First-principles data

The H_{i}⁰ defect in zinc-blende Si0.5Ge0.5 (54-atom supercell, Ge-rich conditions) was studied in PET-OMat-S (machine-learned potential), where its formation energy equals 1.2 eV.
The Ag_{Hg} defect in Na2HgSn (#216) (1 in every 8 substituted) was studied in PBE+D3(BJ), where its density of states within about 0.4 eV of the Fermi level equals 0.169 states/eV per atom.
the Au2O3 (010) surface (#43) (film thickness 12.8 Å) was studied in HSE06@PBE (remark: doubtful: the step to a band edge, which was taken from another method's bands, may not hold here), where its ionization energy equals 7.5 eV.
K4NiPdAs4 (#12) was studied in PBEsol, where its formation energy equals -0.4 eV per atom.
Within PBE, the (001) surface of Ge4Si (C2/m) (5.5 Å film, hydrogen-capped) is found to have an electron affinity of 3.2 eV.
Al5P2As3 (R3m) was studied in PBEsol, where its transverse speed of sound in a polycrystal equals 3.617 km/s and its elastic Debye temperature equals 428.4 K.
Within AM05, the hcp Ru (10-10) surface (#194) (film thickness 11.6 Å) is found to have a density of states within about 0.2 eV of the Fermi level of 1.123 states/eV per atom.
Zr3Ni3Sb4 (I-43d) was studied in PBEsol, where its lattice constant a equals 9.018 Å. In the lab, it shows a = 9.062 Å (295 K, diffraction).
An ultrathin sheet of NbSe2 (#194) (2-layer slab) was studied in LDA, where its density of states within about 0.2 eV of the Fermi level equals 0.746 states/eV per atom.
Within r2SCAN+rVV10, SnSiC2 (P-6m2) is found to have a highest zone-centre vibration of the computed cell of 1021 cm⁻¹.
Within SevenNet-0 (machine-learned potential), LaCeNi5Cu5 (#38) is found to have a volume of 15 Å³ per atom.
Within PBEsol, the Ge_{Si} defect (site 2 of 2) in TaTi3Si4 (#47) (1 in every 16 substituted) is found to have a substitution energy of 0.3 eV.